Simulation summary

compound & space group & case & functional & mean atomic volume [Å3/atom] & experimental value \\
\hline
ordered ZnSn$_{0.5}$Ge$_{0.5}$O$_3$ & R3 & - & r2SCAN meta-GGA & 10.4 & - \\
ordered Sn$_{0.125}$Si$_{0.875}$C & R3m & -1% axial strain in the [0001] direction & PET-OMAD-S+D3(BJ) (machine-learned potential) & 10.7 & - \\
RhCo$_3$ & Pmm2 & - & DFT (PBE) & 11.9 & - \\
TiTaSnTe$_6$ & P3m1 & at a pressure of 4 GPa & vdW-DF-C09 & 25.9 & - \\
SnSiO4 & Cmmm & at 6 GPa & DFT (PBE) & 10.0 & - \\
L21 YbAu$_2$In & - & -1.5% equibiaxial strain in (111) & CHGNet 0.3.0 (machine-learned potential) & 22.5 & unstrained YbAu2In (Fm-3m): volume = 20.18 Å³/atom (diffraction) \\
hexagonal close-packed titanium & - & - & DFT-LDA & 16.1 & volume = 17.64 Å³/atom (diffraction) \\
C54 titanium disilicide & Fddd & +1.2% equibiaxial strain in (001) & PET-OMAD-S (machine-learned potential) & 14.1 & unstrained TiSi2 (Fddd): volume = 14.14 Å³/atom (diffraction) \\
Hf2TiS3Se3 & Cm & +1.5% biaxial strain in the (001) plane & r2SCAN+D3(BJ) & 23.2 & - \\
PdN6H12O4 & C2/m & +3.6% biaxial strain in the (001) plane & r2SCAN+rVV10 & 8.9 & - \\
SrPbZrTiO$_6$ & Pmm2 & - & DFT (PBE) & 13.9 & - \\
Sn$_2$Pb$_5$Si & P3m1 & - & DFT-LDA & 35.9 & - \\
B4N3Sb & Pmm2 & - & GFN1-xTB (tight binding) & 8.4 & - \\
MnFeNi$_6$ & P4/mmm & - & SevenNet-0 (machine-learned potential) & 11.1 & - \\
B2NP & P-6m2 & - & vdW-DF2 & 13.9 & - \\
NbWS$_4$ & P$\bar{6}$m2 & -0.5% equibiaxial strain in (0001) & PBE+D3(BJ) & 17.9 & - \\